{"compound": "Co3RuY2", "space_group": "R-3m, rhombohedral", "method": "PET-OMat-S (machine-learned potential)", "c44 [GPa]": 31.66, "Hill-averaged Poisson ratio": 0.358, "longitudinal wave speed cL in a polycrystal [km s⁻¹]": 4.407, "transverse sound velocity vt of the polycrystalline aggregate [km s⁻¹]": 2.074, "Debye temperature derived from elastic moduli [K]": 276.2}
{"compound": "FeKO3", "space_group": "R-3, rhombohedral", "method": "DFT (r2SCAN)", "atomic volume [Å3/atom]": 13}
{"compound": "ordered In0.2Ga0.8P0.2Sb0.8", "space_group": "I-4, tetragonal", "system": "in the unit cell of InAl4PSb4", "method": "hybrid DFT (HSE06)", "calculated smallest valence-to-conduction band gap at the same k-point [eV]": 0.803}
{"compound": "PdNiCo10Mn8", "space_group": "I4/mmm, tetragonal", "system": "pressurized to 7.5 GPa", "method": "DFT (r2SCAN)", "D(E) averaged from about 0.4 eV below to about 0.4 eV above EF [states/eV per atom]": 0.825, "near-EF spin polarization [%]": 31.60, "maximum local spin moment [μ_B]": 2.962}
{"compound": "bcc Ar", "method": "DFT (LDA)", "calculated smallest valence-to-conduction band gap at the same k-point [eV]": 8.358, "observed": "Ar (Fm-3m): band gap = 14.2 eV (exciton series limit in absorption and reflection)"}
{"compound": "AgPdSr2", "space_group": "Fm-3m, cubic", "method": "revTPSS", "remark": "doubtful: it includes the strain energy of another functional's geometry", "formation energy per atom [eV/atom]": -0.3}
{"compound": "Mo2ZrSe8", "space_group": "P-3m1, trigonal", "method": "rVV10", "atomic volume [Å3/atom]": 29}
{"compound": "ordered Ga0.2Al0.8As0.2Sb0.8", "space_group": "Cm, monoclinic", "method": "DFT (r2SCAN)", "electron band mass [m0]": 0.22}